crystal, symmetry, case, functional, remark, result, experiment
Al₃BCPt₃, #38, -, PET-OMat-S (machine-learned potential), -, minimum optical phonon frequency ω_min at the Γ point (imaginary modes negative) 13.79 cm^-1, -
Fe₅O₈Zn, #216, -2.4% uniaxial deformation along [110], PET-OMat-S (machine-learned potential), -, E_strain 3.627 meV per atom; uniaxial stress (tension positive) -4.296 GPa, -
P₄Te₃, #166, -, r2SCAN+rVV10, doubtful, D(E) averaged from about 0.2 eV below to about 0.2 eV above EF 0.146 states/eV per atom, -
AgCd₂Mg, #225, -, LDA, -, D(E) averaged from about 0.2 eV below to about 0.2 eV above EF 0.231 states/eV per atom; ⟨vF⟩ 13.47 10⁵ m/s, -
platinum diselenide, -, "2D sheet, in the PtS₂ lattice", r2SCAN, -, electron affinity 4.3 eV, -
GeS₄Se₄Sn₂Zr, #5, -, LDA, doubtful: it relaxed to a cell whose proportions differ from the given one's by over 8%, mean atomic volume 26 Å3/atom, -
wurtzite gallium(III) phosphide, -, +2% isotropic strain within the (101̄0) plane, HSE06@PBE, -, calculated Eg (direct) 2.098 eV, "GaP (wurtzite, P63mc): band gap 2.13 eV (nanostructure, 4 K)"
O₃Pb₂Zn, #12, -, PBEsol, doubtful, hole effective mass mh* harmonically averaged over directions 1.040 m0, -
chromium dioxide, #102, -, PBE, not the ground state, D(E) averaged from about 0.4 eV below to about 0.4 eV above EF 0.528 states/eV per atom; largest atomic spin magnetic moment 1.557 Bohr magnetons, -
BiNa₂O₁₂Pb₆Sb, #148, -, SevenNet-l3i5 (machine-learned potential), -, ΔEf -1.2 eV per atom, -
tetragonal SZO, #140, -, BLYP, -, mean atomic volume 15 Å3/atom, SrZrO3 (Pnma): volume 13.79 Å³/atom (diffraction)
rock-salt zinc(II) oxide, -, -, LDA (VWN), doubtful: it includes the strain energy of another functional's geometry, energy difference ΔE with respect to the wurtzite phase 106.6 meV per atom, -
CoCu₅Ni₄, #187, -, PBE, -, D(E) averaged from about 0.2 eV below to about 0.2 eV above EF 0.885 states/eV per atom; spin polarization ratio near the Fermi energy -23.53 %; largest atomic spin magnetic moment 1.666 Bohr magnetons, -
AgCeSb₂, #129, -, r2SCAN, -, largest atomic spin magnetic moment 0.783 Bohr magnetons, "ordered moment 0.33 μB (tetragonal ZrCuSi2 type, for Ce, neutron powder diffraction)"
copper(II) oxide, #131, at 8 gigapascals, PBE+D3(BJ), -, D(E) averaged from about 0.2 eV below to about 0.2 eV above EF 0.553 states/eV per atom; ⟨vF⟩ 3.008 10⁵ m/s, -
CuI₂O₂Sr₂, -, "2D sheet, in-plane εxx = εyy = +0.5%", PBE+D3(BJ), -, E_strain 0.498 meV per atom; mean in-plane 2D stress (positive = tensile) 0.667 N/m, -
MoNb₂W₂, #139, +1.5% isotropic strain within the (001) plane, PET-OMat-S (machine-learned potential), -, E_strain 9.252 meV per atom; avg. in-plane stress (+ = tension) 5.777 GPa, -
epsilon-indium monoselenide, #187, -, PET-MAD-S 1.6+D3(BJ) (machine-learned potential), -, compression modulus 29 GPa, "InSe (3-layer polytype, R3m): bulk modulus 24 GPa (single crystal, single-crystal X-ray diffraction under pressure)"
Pd5In3, Pbam, -, PBE, -, distance from palladium to the furthest atom in its first coordination sphere 3.417 Å, -
GeMgSr, #216, -, SevenNet-l3i5 (machine-learned potential), -, compression modulus 39 GPa, -
Ga2AlP3, Cm, Cm order with 44% unlike pairs, SCAN, doubtful: it includes the strain energy of another functional's geometry, "E − E(Cm order, 39% unlike pairs) 0.021 meV per atom", -
Zr4Co4Sb3As, P-43m, -, PBE, -, elastic tensor component C44 67.85 GPa; Poisson's ratio νH in the Hill approximation 0.263; vL (polycrystal) 5.553 km/s; polycrystalline shear wave velocity 3.151 km/s; Debye temperature derived from elastic moduli 395.5 K, -
AlIn₂Sb₃, #119, -, PBE, doubtful, "elastic tensor component C44 27.32 GPa; Poisson's ratio νH in the Hill approximation 0.277; theoretical Vickers hardness (Hv, empirical model) 3.151 GPa; vL (polycrystal) 3.692 km/s; polycrystalline shear wave velocity 2.050 km/s; Debye temperature derived from elastic moduli 208.5 K", -
PbGe, I-4m2, -, PBEsol, -, D(E) averaged from about 0.2 eV below to about 0.2 eV above EF 0.506 states/eV per atom; ⟨vF⟩ 11.85 10⁵ m/s, -